Calculated properties

When Pt₇Sn (No. 225) is calculated with WC, the computed energy band gap is 0.0 eV.

We ran HISS on Pb₃HgSSe₃ (No. 8) and found that its computed energy band gap is 1.2 eV.

When C₃H₅N₃O₈ (No. 36) is calculated with HSE06+D3(BJ), the computed energy band gap is 5.6 eV.

We ran HISS+SOC on TaMoW₂Co₈ (No. 156) and found that its computed energy band gap is 0.0 eV.

When Cd₂SeO (No. 115) is calculated with WC, the computed energy band gap is 0.0 eV.

When Fe₅Pb (No. 123) (ferromagnetic configuration) is calculated with PBEsol+SOC, the computed energy band gap is 0.0 eV.

When Zr₃Ru₃Si₂Ge (No. 189) (P6̄2m site ordering, fraction of unlike pairs = 42%) is calculated with HSE03, the computed energy band gap is 0.0 eV.

When IrCu₂Al₄ (No. 65) is calculated with HSE06, the computed energy band gap is 0.0 eV.

When InGeP (P63mc) is calculated with HSE06, the computed energy band gap is 0.0 eV.

We ran HSE06 on AlTi₄W₅ (No. 123) and found that its computed energy band gap is 0.0 eV.

We ran SCAN on Zn3PbTe4 (Pm-3m) and found that its computed energy band gap is 0.0 eV.

We ran revPBE0 on Pb₃Mg₃SSe₅ (No. 156) (+1.5% [0001]/[11̄00] shear strain) and found that its computed energy band gap is 1.6 eV.

We ran GAM on PdSe2 (Pa-3) (at 15 GPa) and found that its computed energy band gap is 0.0 eV. Measurements on PdSe2 (layered pentagonal, Pbca) at ambient pressure find a band gap of 0.49 eV (300 K, photoconductor spectral response).

When IrPt₅ (No. 12) is calculated with HSE06, the computed energy band gap is 0.0 eV.

We ran PBEsol on ZnNbVO6 (Cm) and found that its computed energy band gap is 2.2 eV.

When B4 magnesium sulphide is calculated with r2SCAN, the computed energy band gap is 4.1 eV.